When LiTlO (R-3m, rhombohedral) is calculated with HSE06+D3, the calculated E_gap is 2.12 eV. We ran r²SCAN on ZnAlAsS (R3m, rhombohedral) (biaxial ε_∥ = +1%, (10-10) plane) and found that its calculated E_gap is 1.69 eV. We ran PBE0 on Sr2ZnO3 (Pnma) and found that its calculated E_gap is 5.02 eV. When WTiS2Se2 (P3m1, trigonal) is calculated with HSE06+D3(BJ), the calculated E_gap is 0.00 eV. We ran rVV10 on Ti2InAl (P4/mmm, tetragonal) and found that its calculated E_gap is 0.00 eV. When Cs3PS3 (R3m, rhombohedral) (-1.5% uniaxial deformation along [1-100]) is calculated with PBEsol, the calculated E_gap is 2.32 eV. When NiCo4Pd (P2/m, monoclinic) is calculated with N12, the calculated E_gap is 0.00 eV. We ran MN15 on Al6PAs3Sb2 (P-4m2, tetragonal) and found that its calculated E_gap is 2.66 eV. When In3Ga3Al2Sb8 (R3m, rhombohedral) is calculated with HISS+SOC, the calculated E_gap is 0.39 eV. We ran M11-L on TaCu3 (P63/mmc, hexagonal) and found that its calculated E_gap is 0.00 eV. We ran HSE06 on L12 TiAl3 (Pm-3m) (-0.5% biaxial strain in the (001) plane) and found that its calculated E_gap is 0.00 eV. When unstrained TiAl3 (phase not stated) is measured, the band gap is 0 eV (metallic, no gap). We ran mBEEF on YScGa (P4/nmm, tetragonal) and found that its calculated E_gap is 0.00 eV. We ran HSE06 on Al7NP6 (I-4m2, tetragonal) (same cell size and shape as Ga7NP6) and found that its calculated E_gap is 2.17 eV. When NiAs-type BaO (P63/mmc) (-3% biaxial strain in the (11-20) plane) is calculated with HSE06, the calculated E_gap is 3.77 eV. In the lab, unstrained BaO (rocksalt, Fm-3m) shows a band gap of 4.0 eV. When Sc2SiTe (R3m) (on the lattice of Sc2GeTe) is calculated with revTPSS, the calculated E_gap is 0.00 eV. When Na2Mg2Si2O7 (P-31m, trigonal) is calculated with B1WC, the calculated E_gap is 5.69 eV. We ran HSE06+D3 on nitrogen (Cmcm, orthorhombic) (+3% [010] uniaxial strain, lateral dimensions fixed) and found that its calculated E_gap is 9.63 eV. Measurements on N2 (Pa-3) find an optical gap of 8.5 eV (film, 6 K, VUV absorption). We ran N12 on Ba2AlVO6 (Fm-3m, cubic) and found that its calculated E_gap is 1.29 eV. We ran M11 on Cs2FeCdC6N6 (Fm-3m, cubic) and found that its calculated E_gap is 10.07 eV. We ran r²SCAN+SOC on B3P2N (P3m1) and found that its calculated E_gap is 0.62 eV. We ran GAM on Zr2Ti3VC6 (P4/mmm, tetragonal) and found that its calculated E_gap is 0.00 eV. When Ba2Cd2Au4ZnCu (C222, orthorhombic) is calculated with r²SCAN, the calculated E_gap is 0.00 eV. We ran LDA on Ag3In (I4/mmm, tetragonal) and found that its calculated E_gap is 0.00 eV. We ran r²SCAN on CaLa2Ga3 (P4/mmm, tetragonal) (+2.4% uniaxial deformation along [001]) and found that its calculated E_gap is 0.00 eV. When ilmenite-type nickel(II) titanate is calculated with GW (G0W0 from r²SCAN) (remark: not the ground state), the calculated E_gap is 3.51 eV. We ran DD-RSH-CAM on Mg2ZnSTe2 (Imm2, orthorhombic) and found that its calculated E_gap is 3.02 eV. We ran HSE06+D3(BJ) on WNbS2Se2 (Amm2) and found that its calculated E_gap is 0.00 eV. We ran B1WC on Li2SrO2 (P-3m1, trigonal) and found that its calculated E_gap is 5.61 eV. We ran rSCAN on HfTa5C6 (P-3m1, trigonal) and found that its calculated E_gap is 0.00 eV. We ran PBEsol on LaBiO2Te (I4mm, tetragonal) and found that its calculated E_gap is 0.85 eV. When ScZrRuCo (P4mm, tetragonal) is calculated with HSE06, the calculated E_gap is 0.00 eV. We ran PBEsol+DMFT on Ru2PdPtO8 (Immm) and found that its calculated E_gap is 0.00 eV.